DFT results

F2 Li1 Rb1 (space group #15), (001) facet, 11.6 Å slab; GGA-PBEsol; calculated smallest direct gap: 5.255 eV
Mo1 S6 W2 (space group #8), atomically thin sheet, thickness 1 layer; r2SCAN+D3(BJ); cleavage energy: 0.5 J/m2
Pd4 Pt2 Si3 (space group #38), Au_Pd (site 1 of 3), sublattice concentration 1/16; GGA-PBEsol; density of states within about 0.4 eV of the Fermi level: 0.168 states/eV per atom
NbWSe4 (space group Cm); LDA; calculated band gap: 0.0 eV
CdZnSSe (space group P3m1); GLLB-SC; calculated band gap: 2.1 eV [observed: Cd0.5Zn0.5S0.5Se0.5 (wurtzite, P63mc): band gap = 2.45 eV (film, 300 K, optical transmission)]
willemite-II Si3N4 (space group I-43d), S substituting for N, 1 in 16; PBEsol+D3(BJ); calculated widest gap near the Fermi level: 2.660 eV; calculated gap between filled and empty levels: 0.000 eV [observed: undoped Si3N4 (γ, spinel, Fd-3m): band gap = 5.05 eV]
C4 Hf1 Nb2 V1 (space group #160), Vac_V⁰, 32-atom simulation cell, with respect to the elemental phases; LDA (remark: doubtful: it includes the strain energy of another functional's geometry); formation energy: 6.1 eV
Hf1 S4 Ti1 (space group #10); HSE03; calculated smallest direct gap: 1.053 eV
Ru2 Ta1 Ti1 (space group #123), (110) facet, 4.4 Å slab; GGA-PBE; work function: 4.3 eV
C3 Nb2 Ta1 (space group #164), (101̄0) facet, 11.0 Å slab; rVV10; density of states within about 0.2 eV of the Fermi level: 0.403 states/eV per atom
ScAlO₃ perovskite, As_O (site 1 of 2), 8.33% As substitution; GGA-PBE (remark: doubtful); net spin moment of the cell: 0.499 μB; largest spin moment on one atom: 0.153 μB
Lu1 N4 Sc3 (space group #166), Ca_Sc (site 1 of 2), sublattice concentration 1/12; GGA-PBEsol; lattice constant a: 3.223 Å; lattice constant c: 31.53 Å; mean distance from the doped site to its 6 nearest neighbours: 2.357 Å; change in volume per atom: 1.621 %
Hf1 S1 Te1 (space group #186), atomically thin sheet, thickness of 2 layers; PBE+D3(BJ); mean distance to the nearest neighbour: 2.665 Å; height between the outermost atoms: 9.910 Å; mean spacing of the layers: 6.505 Å
Cs1 H4 Rb3 (space group #221); GGA-PBEsol; mean electronic relative permittivity: 3.042
defect chalcopyrite CdGa₂Se₄, V_Ga⁰ (site 1 of 2), supercell size: 35 atoms; r2SCAN+D4; net spin moment of the cell: 1 μB; largest spin moment on one atom: 0.128 μB
zinc-blende GaSb (space group F-43m), (110) surface, 17.3 Å film; GGA-PBEsol; surface energy: 0.6 J/m2